{"formula": "In7AsSb6", "sg": "R3m", "xc": "DFT-PBEsol", "average volume per atom [A^3/atom]": 33.7}
{"formula": "Pt-Pd-Sn compound PtPdSn4", "sg": "P4/mmm", "xc": "DFT-PBEsol", "average volume per atom [A^3/atom]": 22.4}
{"formula": "GeSi3", "sg": "Cmcm", "case": "(001)-plane biaxial strain: -0.75%", "xc": "GFN1-xTB (tight binding)", "average volume per atom [A^3/atom]": 22.4}
{"formula": "V-Fe-Co-Al compound VFeCoAl", "sg": "F-43m", "xc": "DFT (LDA)", "average volume per atom [A^3/atom]": 11.0}
{"formula": "BeZn2S3 (beryllium zinc sulfide)", "sg": "Imm2", "xc": "r2SCAN+D3(BJ)-ATM", "average volume per atom [A^3/atom]": 17.5}
{"formula": "Mg3RhAl3Si2 (magnesium rhodium aluminum silicide)", "sg": "P-62m", "xc": "rVV10", "average volume per atom [A^3/atom]": 17.4}
{"formula": "Hf-Ni compound HfNi5", "sg": "Cmmm", "case": "(100)-plane biaxial strain: -3%", "xc": "DFT-PBEsol", "average volume per atom [A^3/atom]": 11.5}
{"formula": "MgZnCd2Te4 (magnesium zinc cadmium telluride)", "sg": "Cm", "xc": "hybrid DFT (HSE06)", "average volume per atom [A^3/atom]": 33.3}
{"formula": "In2Al2PAs3", "sg": "Fmm2", "xc": "hybrid DFT (HSE06)", "average volume per atom [A^3/atom]": 24.8}
{"formula": "Ag-Cu compound AgCu", "sg": "Pm-3m", "xc": "SCAN+rVV10", "average volume per atom [A^3/atom]": 14.1}
{"formula": "Hf3ZrCN3", "sg": "P4/mmm", "xc": "MACE-MPA-0 (machine-learned potential)", "average volume per atom [A^3/atom]": 12.0}
{"formula": "zinc-blende SiGe", "case": "+3.6% uniaxial strain parallel to [001]", "xc": "PET-OMAD-S (machine-learned potential)", "average volume per atom [A^3/atom]": 21.5}
{"formula": "Li-V-Co-Al compound LiVCoAl", "sg": "F-43m", "case": "(001)-plane biaxial strain: +2.4%", "xc": "DFT-PBEsol", "average volume per atom [A^3/atom]": 12.0}
{"formula": "B2 strontium oxide", "xc": "DFT (LDA)", "average volume per atom [A^3/atom]": 14.2, "experiment": "SrO (Fm-3m): volume = 17.01 Å³/atom (diffraction)"}
{"formula": "Zr4Se3S5", "sg": "Cm", "xc": "rVV10", "average volume per atom [A^3/atom]": 24.3}
{"formula": "rutile-type zirconia", "case": "under an applied pressure of 2 GPa", "xc": "DFT (r2SCAN)", "average volume per atom [A^3/atom]": 12.8, "experiment": "ZrO2 (P21/c) at ambient pressure: volume = 11.73 Å³/atom (298 K, diffraction)"}